First-principles data

monoclinic Rb2Ba2U2O9 in C2 was studied in DFT-r2SCAN, where its volume equals 18.1 Å³ per atom. Within DFT-r2SCAN, SrYCuCoO5 in P4mm is found to have a volume of 12.1 Å³ per atom. Within HSE06+D3, TlTaN2 in R-3m is found to have a volume of 13.9 Å³ per atom. Within r²SCAN+rVV10, RbYMnTe3 in Cmcm is found to have a volume of 34.3 Å³ per atom. Within DFT-r2SCAN, monoclinic Cs2Ni(PO4)(OH) in P21/m is found to have a volume of 19.4 Å³ per atom. Within DFT-PBE, orthorhombic TiCuB in Cmcm is found to have a volume of 11.0 Å³ per atom. Within DFT-r2SCAN, triclinic Cu2Fe5S8 in P1 is found to have a volume of 19.2 Å³ per atom. Fe3IrSb8 in P2/m was studied in DFT-r2SCAN, where its volume equals 21.8 Å³ per atom. trigonal LiLaS2 in P3m1 was studied in r²SCAN+rVV10, where its volume equals 25.2 Å³ per atom. α-UO3 in P-3m1 was studied in DFT-r2SCAN, where its volume equals 12.8 Å³ per atom. In experiments on UO3 (Pm-3m), the volume is 18.06 Å³/atom (diffraction). Within DFT-r2SCAN, trigonal KFe4O7 in P312 is found to have a volume of 12.8 Å³ per atom. Within DFT-PBE, monoclinic Na3Gd3Mg2S8 in C2/m is found to have a volume of 21.8 Å³ per atom. monoclinic CdVBr6 in C2 was studied in r²SCAN+rVV10, where its volume equals 29.0 Å³ per atom. trigonal Ca3Bi2 in P-3m1 was studied in r²SCANh, where its volume equals 35.7 Å³ per atom. Within DFT-r2SCAN, tetragonal SrLa2O4 in I-42d is found to have a volume of 15.3 Å³ per atom. Within r²SCAN+rVV10, monoclinic Mg(SO3F)2·4H2O in C2/m is found to have a volume of 9.6 Å³ per atom.